First-principles data

compound & space group & case & method & remark & result & measured \\
\hline
Ir$_{3}$OsEu$_{2}$Si$_{4}$ & P-4m2 & - & DFT-PBE & - & volume 17 Å³/atom & - \\
NiMoSi & Cmcm & - & DFT-r2SCAN & - & shear modulus 148.8 GPa; Young's modulus 376 GPa & - \\
InMnCuTe$_{3}$ & Cm & - & r²SCAN linear response, Monte Carlo & - & Néel temperature by linear response 31 K & - \\
NaAsSeS & Cc & - & rev-vdW-DF2 & - & energy of formation -0.6 eV/atom & - \\
Ni$_{2}$ZrSi$_{2}$ & I4/mmm & - & DFT-PBE & - & volume 14 Å³/atom & volume = 13.61 Å³/atom (diffraction) \\
GaHgCuI$_{6}$ & C2 & - & r²SCAN+rVV10 & - & energy of formation -0.4 eV/atom & - \\
Ca$_{2}$GeSiN$_{4}$ & I-4 & gap: G0W0, wavelength: 589, thickness: 500 & G0W0@r²SCAN & - & calculated band gap by G0W0 to which the spectrum is moved 5.40 eV & - \\
PtPdTe$_{4}$ & P-3m1 & - & DFT-r2SCAN & - & energy of formation -0.4 eV/atom & - \\
CaEuH2Se & P3m1 & - & r²SCAN+rVV10 & - & density 4.70 g/cm³; energy above competing phases 62 meV/atom; cohesive energy 3.70 eV/atom; states at Fermi level 0.31 per eV per atom & - \\
NaGaSi2O6 & P-4 & - & DFT-r2SCAN & - & net moment 0.0 μB/atom & - \\
NiBa$_{2}$PoO$_{6}$ & Fm-3m & double counting: following, kelvin: 600 & PBEsol+DMFT at 600 K & - & magnetic ions' share of the states at the poorer edge of the gap by DMFT, taken as 0 if there is no gap or a wide band sets it 11 % & - \\
RbVAs$_{2}$O$_{8}$ & C2/m & - & DFT-HSE06 & - & calculated least direct gap 2.37 eV & - \\
Tl2AuTaSe4 & C2 & start: r²SCAN & G0W0@r²SCAN & - & least direct gap by G0W0 from r2SCAN 2.41 eV; excess of the least direct gap over the band gap by G0W0 from r2SCAN 0.56 eV & - \\
lithium iron arsenide (LiFeAs) & Pnma & - & DFT-r2SCAN & - & volume 15 Å³/atom & LiFeAs (P4/nmm): volume = 14.94 Å³/atom (100 K, diffraction) \\
LiPbLuF6 & P-6, #174 & - & PBE0 & - & net moment 0.0 μB/atom & - \\
TcNbBaNaO$_{6}$ & F-43m & - & DFT-r2SCAN & - & energy above competing phases 15 meV/atom & - \\
Fe$_{3}$Pb$_{8}$F$_{24}$ & P-1 & - & r²SCAN+U & - & volume 15 Å³/atom & volume = 14.61 Å³/atom (diffraction) \\
Sr2CuO2(CO3) & P-421m & - & DFT-r2SCAN & - & spin polarisation of a current along its best direction 0.0 %; largest altermagnetic splitting 0.00 eV; mean altermagnetic splitting 0.000 eV; lead of the best altermagnetic order over the best other -0.4 meV per magnetic atom & - \\
Re$_{3}$WN & P6$_{3}$mc & - & DFT-r2SCAN & - & net moment 0.0 μB/atom & - \\
AgGaCl5 & P-1 & - & r²SCAN+rVV10 & - & volume 28 Å³/atom & - \\
Li$_{12}$C$_{2}$O$_{5}$ & Pmmm & - & DFT-r2SCAN & - & energy of formation -1.5 eV/atom & - \\
Ir$_{3}$ScB & Pm-3m & - & DFT-r2SCAN & - & net moment 0.0 μB/atom & - \\
Mg$_{4}$GeSi & P4/mmm & - & DFT-r2SCAN & - & bulk modulus 57 GPa & - \\
TcMnI$_{6}$ & P-31m & - & r²SCAN+U+rVV10 & the magnetic order is undecided & net moment 0.2 μB/atom & - \\